B2 TiAu (Pm-3m) by EAM (force field) => volume 18 Å³/atom [experimental value: volume 17.23 Å³/atom (diffraction)]
monoclinic ordered GaP0.75As0.25 (Cm) by GFN1-xTB (tight binding) => volume 23 Å³/atom